BEEF-vdW gives 3R-indium monoselenide a formation enthalpy of -0.52 eV/atom. In experiments on InSe (R3m), the formation enthalpy is -118 kJ/mol (rhombohedral, 298 K).

r2SCAN+D4 predicts that orthorhombic perovskite scandium aluminate has a formation enthalpy of -3.63 eV/atom.

PBE+D3 predicts that L21 Co2FeGe has a formation enthalpy of -0.20 eV/atom. Experiment gives it a formation enthalpy of -46.39 kJ/mol (powder, 298 K, high-temperature direct synthesis calorimetry).

vdW-DF2 gives strontium tetraborate (SrB4O7) in Pmn2_1 a formation enthalpy of -2.79 eV/atom. When it is measured, the formation enthalpy is -3332.6 kJ/mol, or -2.8783 eV/atom (orthorhombic, 298 K).